Nd10OSe14 (space group I41/acd) by PBE0 => unit-cell parameter a 15.685 Å, unit cell dimension c 20.749 Å; vs expt.: a = 15.598, c = 20.629 Å (293 K, diffraction)
Tl2Ba2CaCu2O8 (space group I4/mmm) by r2SCANh => unit-cell parameter a 3.850 Å, unit cell dimension c 29.895 Å; vs expt.: a = 3.856, c = 29.26 Å (Tl2212, oxygen content 8+δ)
alpha-FeP4 (space group P21/c) by vdW-DF2 => unit-cell parameter a 4.782 Å, b-axis lattice constant 14.147 Å, unit cell dimension c 7.262 Å, angle β between lattice vectors a and c 101.64 degrees
KAsSe2 (space group Cc) by r2SCAN0 => unit-cell parameter a 7.819 Å, b-axis lattice constant 10.819 Å, unit cell dimension c 12.676 Å, angle β between lattice vectors a and c 107.55 degrees
CaMg2Bi2 (space group P-3m1) by AM05 => unit-cell parameter a 4.747 Å, unit cell dimension c 7.602 Å; vs expt.: a = 4.724, c = 7.651 Å (173 K, diffraction)
diamond cubic Si (space group Fd-3m) by HSEsol => unit-cell parameter a 5.418 Å; vs expt.: a = 5.43 Å (diamond, 300 K)
double perovskite barium magnesium tungstate (space group Fm-3m) by r2SCAN meta-GGA => unit-cell parameter a 8.113 Å; vs expt.: a = 8.098 Å
Cs2PdSe8 (space group I41/acd) by r2SCAN meta-GGA => unit-cell parameter a 15.246 Å, unit cell dimension c 13.188 Å
Mo5Ge3 (space group P63/mcm) by HSE06 hybrid DFT => unit-cell parameter a 7.400 Å, unit cell dimension c 5.084 Å
alpha-BIBO by BEEF-vdW => unit-cell parameter a 6.946 Å, b-axis lattice constant 5.509 Å, unit cell dimension c 6.692 Å, angle β between lattice vectors a and c 105.61 degrees; vs expt.: a = 7.116, b = 4.993, c = 6.508 Å (monoclinic, crystal structure from earlier work, on the paper's own axes)
cesium vanadium trioxide (CsVO3) (space group Pbcm) by vdW-DF-cx => unit-cell parameter a 5.402 Å, b-axis lattice constant 12.147 Å, unit cell dimension c 5.792 Å; vs expt.: a = 5.393, b = 12.249, c = 5.786 Å (diffraction, on the paper's own axes)
dinickel orthosilicate (Ni2SiO4) (space group Fd-3m) by GGA-PBE => unit-cell parameter a 8.121 Å; vs expt.: a = 8.044 Å (spinel, single crystal, single-crystal X-ray diffraction)
Magnéli phase W10O29 by r2SCAN+D4 => unit-cell parameter a 12.051 Å, b-axis lattice constant 3.773 Å, unit cell dimension c 23.663 Å, angle β between lattice vectors a and c 94.39 degrees; vs expt.: a = 12.08, b = 3.782, c = 23.62 Å (polycrystal, powder X-ray diffraction, on the paper's own axes)
BaIn2O4 (space group P21/c) by r2SCAN meta-GGA => unit-cell parameter a 10.424 Å, b-axis lattice constant 5.847 Å, unit cell dimension c 14.478 Å, angle β between lattice vectors a and c 110.06 degrees
Bi12TiO20 (space group I23) by MS2 => unit-cell parameter a 10.155 Å; vs expt.: a = 10.188 Å (X-ray diffraction)
eitelite Na2Mg(CO3)2 by PBE0 => unit-cell parameter a 4.932 Å, unit cell dimension c 16.458 Å; vs expt.: a = 4.946, c = 16.422 Å (diffraction)
Na2WO4 (space group Fd-3m) by revPBE => unit-cell parameter a 9.393 Å; vs expt.: a = 9.13 Å (298 K, time-of-flight neutron powder diffraction)
Lu5Sn3 (space group P63/mcm) by HSE06+D3 => unit-cell parameter a 8.627 Å, unit cell dimension c 6.261 Å
orthorhombic LuFeO3 (space group Pnma) by r2SCAN meta-GGA => unit-cell parameter a 5.564 Å, b-axis lattice constant 7.556 Å, unit cell dimension c 5.195 Å; vs expt.: a = 5.215, b = 5.554, c = 7.564 Å (orthorhombic perovskite, Pbnm setting, powder XRD, on the paper's own axes)
pyrochlore Sn2Ta2O7 by PBE+D3 => unit-cell parameter a 10.660 Å; vs expt.: a = 10.48 Å (pyrochlore)
D022 vanadium trialuminide by optB86b-vdW => unit-cell parameter a 3.754 Å, unit cell dimension c 8.283 Å; vs expt.: a = 3.78, c = 8.322 Å (tetragonal)
HgCdSBr (space group Cmmm) by revPBE => unit-cell parameter a 12.008 Å, b-axis lattice constant 33.825 Å, unit cell dimension c 4.298 Å
mercury thioindate thiospinel by r2SCAN meta-GGA => unit-cell parameter a 10.943 Å; vs expt.: a = 10.812 Å
Ba3MgNb2O9 (space group P-3m1) by PBE+D3 => unit-cell parameter a 5.781 Å, unit cell dimension c 7.095 Å; vs expt.: a = 5.8, c = 7.09 Å (powder X-ray diffraction)